Simulation summary

| Compound | Space group | Functional | Charge-transfer energy from the filled bands to the 4f shell [eV] | Valence of the lanthanide in the Hubbard-I limit |
|---|---|---|---|---|
| EuOS | #64 | the Hubbard-I limit (on PBEsol, with multiplets scaled to measurement) | 2.55 | 3 |
| Li2EuNbO2N2 | #42 | the Hubbard-I limit (on PBEsol, with multiplets scaled to measurement) | 2.3 | 3 |
| Na2Eu2ZnO5 | P3m1 | the Hubbard-I limit (on PBEsol, with multiplets scaled to measurement) | 3.29 | 3 |
| EuSb2O4Br | #123 | the Hubbard-I limit (on PBEsol, with multiplets scaled to measurement) | 2.71 | 3 |